Computed values

[PET-OMat-S (machine-learned potential)] diamond cubic Si (space group Fd-3m): atomic volume = 20.4 Å³ per atom [measured: volume 20.02 Å³/atom (diffraction)]
[rev-vdW-DF2] FePS3 (space group C2/m) (remark: not the ground state): maximum spin magnetic moment on a single atom = 3.108 Bohr magnetons [measured: ordered moment 4.52 μB (monoclinic layered, single crystal, for Fe, 2 K, single-crystal neutron diffraction)]
[rVV10] lead strontium titanium oxide PbSrTi₂O₆ (space group P4mm, No. 99), +3% uniaxial strain along [110], other dimensions held: strain-induced change in total energy = 9.756 meV atom⁻¹, axial stress under uniaxial loading (tensile positive) = 8.297 GPa
[DFT-PBEsol] NaSbSe₂ (space group R3̄m, No. 166): incompressibility = 39 GPa
[HSE06@PBE] KNaH2Se2 (space group Pm), on the lattice of KNaH2S2: theoretical Eg (direct) = 3.361 eV
[DFT-r2SCAN] yttrium aluminum nitride Y₂AlN₃ (space group C2/m, No. 12), on the lattice of Sc2AlN3: theoretical Eg (direct) = 0.349 eV
[DFT-PBE] lithium sodium fluoride Li₄NaF₅ (space group R3̄m, No. 166): formation energy = -2.89 eV atom⁻¹
[DFT-r2SCAN] zirconium tungsten molybdenum nitride Zr₂WMoN₄ (space group Cm, No. 8), +1% biaxial strain in the (001) plane: atomic volume = 11.3 Å³ per atom
[DFT-PBEsol] iridium platinum nickel silicide IrPt₂Ni₅Si₈ (space group Pm, No. 6), -1.2% biaxial strain in the (001) plane: DOS within ~0.4 eV of EF = 0.260 states/eV per atom, strain-induced change in total energy = 4.410 meV atom⁻¹, average in-plane normal stress (+ tensile, − compressive) = -4.656 GPa
[TPSS] HfSnSe₂S₂, nanosheet, +1.6% uniaxial strain in its plane, at right angles to a shortest lattice vector (remark: doubtful): vacuum work function = 6.08 eV
[DFT-PBE] chromium germanium telluride, nanosheet, +2.4% biaxial strain in its plane: net spin moment = 0.60 μ_B/atom
[SCAN] C49 hafnium disilicide: formation energy = -0.53 eV atom⁻¹